When MgZnO₂ (R-3m, no. 166) (+2% uniaxial strain along [0001], other dimensions held) is calculated with GGA-PBEsol, the mean distance to the nearest neighbour is 2.127 Å, the shortest distance from Mg to its first shell of neighbours is 2.112 Å and the longest distance from Mg to its first shell of neighbours is 2.129 Å. When BaLu₂Ta (P-6m2, no. 187) is calculated with GGA-PBE, the calculated band gap is 0.00 eV. We ran Buckingham (force field) on columbite titanium dioxide (+1.6% uniaxial strain along [001], other dimensions held) and found that its energy relative to the unstrained cell is 2.984 meV/atom and its uniaxial stress, positive in tension is 5.895 GPa. When Bi3Sb5 (R3m) is calculated with GGA-PBEsol, the lattice constant a is 8.805 Å, the lattice constant c is 11.39 Å, the density is 8.047 g/cm³ and the mean distance to the nearest neighbour is 2.964 Å. We ran GGA-PBEsol on HgBe₂SeTe₂ (Imm2, no. 44) and found that its calculated band gap is 0.80 eV. When InAlO3 (R-3c) is calculated with PW91 (remark: doubtful: it includes the strain energy of another functional's geometry), the energy of formation is -2.21 eV per atom. We ran HSE06@PBE on PbMg2SeTe2 (Cm) (on the lattice of PbCd2SeTe2) and found that its calculated band gap is 1.80 eV. When Cd₂STe (Cm, no. 8) (+1% biaxial strain in the (010) plane) is calculated with Stillinger-Weber (force field), the volume is 29.5 Å³ per atom. We ran Tersoff (force field) on ZnO (zinc oxide) and found that its shear modulus (Hill average) is 47.50 GPa, its Young's modulus (Hill average) is 128.5 GPa, its elastic constant C11 is 212.4 GPa, its elastic constant C12 is 116.3 GPa, its elastic constant C13 is 108.7 GPa and its elastic constant C33 is 219.7 GPa. Measurements on it find a shear modulus of 45 GPa (wurtzite), a Young's modulus of 123 GPa, a C11 of 210 GPa (single crystal), a C12 of 121 GPa (wurtzite), a C13 of 105.1 GPa (single crystal, 300 K) and a C33 of 210.9 GPa (zincite, single crystal, 298 K). When CdHgSTe (P3m1, no. 156) (-1% biaxial strain in the (0001) plane) is calculated with GGA-PBEsol (remark: without LO-TO splitting), the top optical phonon is 259 cm⁻¹. When δ-gallium selenide (P6₃mc, no. 186) (+1% uniaxial strain along [11-20]) is calculated with rev-vdW-DF2, the hole mass (harmonic mean over directions) is 0.176 m_e, the energy relative to the unstrained cell is 0.566 meV/atom and the uniaxial stress, positive in tension is 0.805 GPa. When GaSe (P63mc) is measured, the hole mass is 2.16 m_e (film, 1 layer, in the basal plane, room-temperature ARPES). When an ultrathin sheet of SnGeS₂ is calculated with DFT-LDA (remark: doubtful: it includes the strain energy of another functional's geometry), the energy of formation is -0.37 eV per atom. When TiNb3Ru4 (P4/mmm) is calculated with GGA-PBEsol (remark: doubtful: it includes the strain energy of another functional's geometry), the energy of formation is -0.32 eV per atom. When LaScIn6 (P4/mmm) (+3.6% biaxial strain in the (001) plane) is calculated with SevenNet-l3i5 (machine-learned potential), the energy relative to the unstrained cell is 9.554 meV/atom and the mean in-plane stress, positive in tension is 1.571 GPa. We ran r²SCAN on Ga3AlSe6 (R3) and found that its energy of formation is -0.59 eV per atom. When Sn₃PbGe₄Si₄ (Cm, no. 8) (+1% uniaxial strain along [010], other dimensions held) is calculated with rev-vdW-DF2, the calculated band gap is 0.00 eV. When double perovskite Ba2MgWO6 (Fm-3m) (+0.8% biaxial strain in the (001) plane) is calculated with GGA-PBEsol, the volume is 13.3 Å³ per atom. Experiment gives unstrained Ba2MgWO6 (Fm-3m) a volume of 13.35 Å³/atom (diffraction). We ran r²SCAN on MgFeCr₄O₈ (Imm2, no. 44) (-1.5% uniaxial strain along [100]) and found that its largest spin moment on one atom is 3.564 μB. We ran HSE06@PBE on an ultrathin sheet of Ga₄SeS₃ (-1.6% uniaxial strain in its plane, at right angles to a shortest lattice vector) and found that its calculated smallest direct gap is 3.339 eV. We ran PBE+D3(BJ) on ZrSnS₄ (P-3m1, no. 164) and found that its density is 4.232 g/cm³, its mean distance to the nearest neighbour is 2.569 Å, its lattice constant a is 3.649 Å, its lattice constant c is 11.50 Å and its mean distance from the Zr site to its 6 nearest neighbours is 2.561 Å. When In₂AlAs₃ (C222₁, no. 20) is calculated with GGA-PBEsol, the hole mass (harmonic mean over directions) is 0.087 m_e and the energy relative to the I-4m2 order is -6.818 meV/atom. We ran PW91 on KLiBi2O6 (R3) (remark: doubtful: it includes the strain energy of another functional's geometry) and found that its energy of formation is -1.16 eV per atom. When CsCl-type cesium iodide (at 4 GPa) is calculated with PBEsol+D3(BJ) (remark: doubtful), the hole mass (harmonic mean over directions) is 0.567 m_e. We ran GGA-PBEsol on RuIrO₄ (Cmmm, no. 65) (-2.25% biaxial strain in the (100) plane) and found that its volume is 10.1 Å³ per atom. We ran PET-OMAD-S (machine-learned potential) on CdZnTiSe₄ (I-4, no. 82) (+1.5% biaxial strain in the (001) plane) and found that its volume is 25.6 Å³ per atom. We ran GGA-PBEsol on AgCuCoSn (F-43m) and found that its volume is 14.7 Å³ per atom. We ran LDA (VWN) on NaCl-type mercury sulfide (remark: doubtful: it includes the strain energy of another functional's geometry) and found that its energy relative to the P3221 structure is 83.15 meV/atom. We ran PET-OMat-S (machine-learned potential) on MnFeNi₆ (Fm-3m, no. 225) and found that its shear modulus (Hill average) is 92.58 GPa, its Young's modulus (Hill average) is 238.1 GPa, its elastic constant C11 is 256.8 GPa, its elastic constant C12 is 149.7 GPa, its elastic constant C44 is 133.6 GPa and its Poisson's ratio (Hill average) is 0.286. We ran GGA-PBE on V9Ga8Al4 (C2/m) and found that its net moment is 0.00 μB per atom. We ran TASK on TiSiO4 (Cmmm) and found that its calculated band gap is 1.91 eV. When lithium niobate-type iron(II) titanate (on the lattice of MnTiO3) is calculated with GGA-PBEsol (remark: doubtful), the largest spin moment on one atom is 3.411 μB. In experiments on unstrained FeTiO3 (ilmenite, R-3), the ordered moment is 4 μB (for Fe). We ran PBE+U on NbMn3P4O16 (Pm) and found that its lattice constant a is 5.060 Å, its lattice constant b is 6.125 Å, its lattice constant c is 10.13 Å and its β of the conventional cell is 91.30 °.